| Compound | Space group | System | experiment | Theory | Remark | Result |
|---|---|---|---|---|---|---|
| Se$_{2}$Ta | - | sheet | - | r2SCAN | - | density of states within about 0.2 eV of the Fermi level 0.768 states/eV per atom |
| NbS$_{4}$W | P-6m2 | +1% biaxial strain parallel to (0001) | - | PBE | - | density of states within about 0.2 eV of the Fermi level 0.433 states/eV per atom |
| zinc-blende GaSb | F-43m | - | - | PET-OMat-S+D3(BJ) (machine-learned potential) | - | volume 28.8 Å³ per atom |
| CdZn2Se3 | P3m1 | - | - | LDA | - | lattice constant a 4.036 Å; lattice constant c 9.989 Å; density 5.658 g/cm³; mean distance to the nearest neighbour 2.443 Å |
| AuCuPdSn | Pmm2 | cell parameters taken from PdCuNiSn | - | PBEsol | - | mean distance to the nearest neighbour 2.659 Å; mean distance from the Au site to its 12 nearest neighbours 2.718 Å |
| Al$_{3}$As$_{2}$P | P3m1 | - | - | PBEsol | - | hole mass (harmonic mean over directions) 0.268 m_e; shear modulus (Hill average) 41.41 GPa; Young's modulus (Hill average) 105.3 GPa; elastic constant C11 140.2 GPa; elastic constant C12 49.54 GPa |
| ordered RbGeCl$_{1.5}$I$_{1.5}$ | Pmmm | - | - | PBE | - | density 3.681 g/cm³; mean distance to the nearest neighbour 2.963 Å; lattice constant a 5.225 Å; lattice constant b 5.773 Å; lattice constant c 12.01 Å; mean distance from the Ge site to its 6 nearest neighbours 2.834 Å |
| In$_{2}$N$_{5}$Sc$_{2}$Y | Immm | -0.8% biaxial strain parallel to (001) | - | PBE | without LO-TO splitting | top optical phonon 576 cm⁻¹ |
| PdPtS$_{2}$Se$_{2}$ | P2$_{1}$ | ε = +3% along [100], all other strain components zero | - | LDA | doubtful: it relaxed to a cell whose proportions differ from the given one's by over 8% | energy relative to the unstrained cell 9.788 meV/atom; uniaxial stress, positive in tension 5.295 GPa |
| O$_{6}$PbSrTi$_{2}$ | P4/mmm | +1% biaxial strain parallel to (001) | - | MACE-MPA-0 (machine-learned potential) | - | energy relative to the unstrained cell 2.427 meV/atom; mean in-plane stress, positive in tension 3.076 GPa |
| wurtzite AlN | - | cell parameters taken from GaN | unstrained AlN (P63mc): shear modulus = 131 GPa, C11 = 410 GPa, C12 = 149 GPa, C33 = 389 GPa; unstrained AlN (hexagonal, P63mc): Young's modulus = 310 GPa; unstrained AlN (wurtzite, P63mc): C13 = 99 GPa (298 K) | PET-OMAD-S (machine-learned potential) | - | shear modulus (Hill average) 112.6 GPa; Young's modulus (Hill average) 266.6 GPa; elastic constant C11 311.2 GPa; elastic constant C12 78.89 GPa; elastic constant C13 48.04 GPa; elastic constant C33 294.1 GPa |
| Ag$_{2}$F$_{8}$Li$_{3}$Mn | Cm | - | - | PBE+U | - | energy of formation -2.49 eV per atom |
| Al$_{3}$Cu$_{2}$Ru$_{5}$ | P2/m | - | - | PBEsol | - | lattice constant a 6.603 Å; lattice constant b 2.961 Å; lattice constant c 6.618 Å; density 9.155 g/cm³; mean distance to the nearest neighbour 2.547 Å; β of the conventional cell 90.12 ° |
| O$_{9}$Pb$_{3}$Ti$_{2}$Zr | Pmm2 | -1% biaxial strain parallel to (100) | - | PBEsol | - | calculated band gap 2.00 eV |
| N$_{5}$Nb$_{2}$Ta$_{2}$Ti | C2/m | +0.5% biaxial strain parallel to (001) | - | PBE | - | lattice constant a 9.923 Å; lattice constant b 4.374 Å; lattice constant c 6.952 Å; density 10.35 g/cm³; mean distance to the nearest neighbour 2.152 Å; shortest distance from N to its first shell of neighbours 2.105 Å |
| InGa4As2Sb3 | I-4m2 | +2.4% biaxial strain in the (001) plane, other dimensions held | - | PBEsol | doubtful | energy relative to the unstrained cell 10.88 meV/atom |
| ordered Hf$_{0.5}$Zr$_{0.25}$Ti$_{0.25}$O$_{2}$ | P2 | +2% biaxial strain parallel to (001) | - | PBEsol | - | longest distance from Ti to its first shell of neighbours 1.994 Å; strain normal to the (001) plane -2.498 % |
| GaAlN2 | Pmn21 | - | - | HSE06@PBE | - | calculated band gap 4.35 eV |
| ordered Mg$_{0.5}$Cd$_{0.5}$Cl$_{2}$ | - | sheet, +2% in-plane uniaxial strain perpendicular to the shortest lattice vector | - | HSE06 | - | calculated smallest direct gap 5.847 eV |
| F$_{6}$LuSc | P-3m1 | - | - | WC | - | volume 12.5 Å³ per atom |
| cubic perovskite O$_{3}$SrTi | - | -0.75% biaxial strain parallel to (111) | unstrained O3SrTi (Pm-3m): density = 5.13 g/cm³ (specific gravity); unstrained O3SrTi (cubic perovskite, Pm-3m): a = 3.905 Å (single crystal, XRD) | PBEsol | - | lattice constant a 3.883 Å; density 5.205 g/cm³; mean distance to the nearest neighbour 2.100 Å; shortest distance from Sr to its first shell of neighbours 2.734 Å; longest distance from Sr to its first shell of neighbours 2.757 Å; strain normal to the (111) plane 0.499 % |
| Al$_{2}$GaLaO$_{6}$ | R3 | - | - | PBEsol | - | density 5.736 g/cm³; mean distance to the nearest neighbour 1.958 Å; lattice constant a 5.176 Å; lattice constant c 13.42 Å; mean distance from the La site to its 6 nearest neighbours 2.500 Å |
| rutile HfO$_{2}$ | - | +1.5% biaxial strain parallel to (001) | unstrained HfO2 (P21/c): highest zone-centre phonon = 773 cm⁻¹ (Raman scattering) | PET-OMat-S (machine-learned potential) | without LO-TO splitting | top optical phonon 747 cm⁻¹ |
| BaCuFeO$_{5}$Y | P4mm | -1% biaxial strain parallel to (001) | - | PBE | - | net moment 0.50 μB per atom |
| omeiite (As$_{2}$Os) | Pnnm | +0.5% biaxial strain parallel to (010) | - | PBEsol | - | lowest optical phonon at the zone centre (negative if imaginary) 129.1 cm⁻¹ |
| AgAuSc$_{2}$ | Fm-3m | - | - | PBEsol | - | bulk modulus 105 GPa |
| O$_{6}$Pb$_{2}$RuZr | Pmm2 | - | - | LDA | - | volume 13.0 Å³ per atom |
| C$_{2}$NbSb | - | sheet, +1.2% in-plane uniaxial strain perpendicular to the shortest lattice vector | - | PBEsol | - | mean electron mass 0.28 electron masses |
| ordered CaZr$_{0.5}$Hf$_{0.5}$O$_{3}$ | P4/mmm | - | - | MACE-MPA-0 (machine-learned potential) | - | energy of formation -3.31 eV per atom |
| cubic BN | - | under uniaxial strain of -3% in the [111] direction | - | PBE+D4 | - | lowest optical phonon at the zone centre (negative if imaginary) 1051 cm⁻¹ |
| S$_{7}$SeTaW$_{3}$ | P3m1 | - | - | PBE+rVV10L | doubtful: it includes the strain energy of another functional's geometry | energy of formation -0.89 eV per atom |
| CoPdNi | P3m1 | -3% biaxial strain in the (11-20) plane | - | PBE | - | lattice constant a 2.593 Å; lattice constant c 6.107 Å; density 10.16 g/cm³; mean distance to the nearest neighbour 2.451 Å; shortest distance from Ni to its first shell of neighbours 2.388 Å; longest distance from Ni to its first shell of neighbours 2.711 Å |